Computed values

* CdIrTh [P-62m]: LAK D(E) averaged from about 0.2 eV below to about 0.2 eV above EF 0.712 states/eV per atom
* Mn3GaN [Pm-3m]: PBEsol net magnetization 0.59 μB per atom
* BiAgCs2Br6 [Fm-3m]: r2SCAN+rVV10 theoretical smallest direct gap 2.645 eV [lab value: BiAgCs2Br6 (Fm-3m): smallest direct gap 2.5 eV (film, optical absorption)]
* ordered MgS0.5Se0.5 [P4/mmm], +1.5% uniaxial strain along [110]: WC effective mass of electrons 0.31 m0
* Cd6S3SeTe2 [P3m1], +1% biaxial strain in the (11-20) plane: LDA theoretical band gap 0.00 eV
* GaInSbCl [P3m1], at 3 GPa: LDA+SOC D(E) averaged from about 0.2 eV below to about 0.2 eV above EF 0.353 states/eV per atom
* brannerite-type ZnV2O6 [C2/m], -2.4% uniaxial strain along [010]: PBEsol (remark: doubtful: the cell isn't fully relaxed) theoretical smallest direct gap 2.273 eV [lab value: unstrained ZnV2O6 (C2/m): smallest direct gap 2.6 eV (powder, diffuse reflectance)]
* FeB-type TiSi, +3% biaxial strain in the (100) plane: PBEsol longest Si bond length in the first coordination shell 2.746 angstrom, (100) out-of-plane strain -2.462 %
* Ga3B3N5As [P3m1], -2.4% biaxial strain in the (0001) plane: PBE+D3(BJ) (0001) out-of-plane strain 0.157 %
* Ga3Nb [I4/mmm]: PBEsol ρ 8.128 g/cm3, nearest-neighbor distance averaged over all atoms 2.668 angstrom, a-axis lattice constant 3.772 angstrom, cell length c 8.673 angstrom, ⟨d⟩ from the Nb site to its 12 NNs 2.805 angstrom [lab value: a = 3.793, c = 8.705 Å (293 K, X-ray diffraction)]
* α-SnO, -0.8% biaxial strain in the (001) plane: PBE+D3(BJ) a-axis lattice constant 3.807 angstrom, cell length c 4.773 angstrom, ρ 6.468 g/cm3, nearest-neighbor distance averaged over all atoms 2.236 angstrom, minimum distance from O to its nearest neighbors 2.236 angstrom, longest O bond length in the first coordination shell 2.236 angstrom [lab value: unstrained SnO (tP4, P4/nmm): density 6.45 g/cm³; unstrained SnO (tetragonal, PbO type, P4/nmm): a = 3.799, c = 4.841 Å (X-ray powder diffraction)]
* SbVC2, sheet, +1.2% biaxial strain in its plane: PBE lowest optical phonon frequency at Γ (imaginary shown as negative) 101.2 1/cm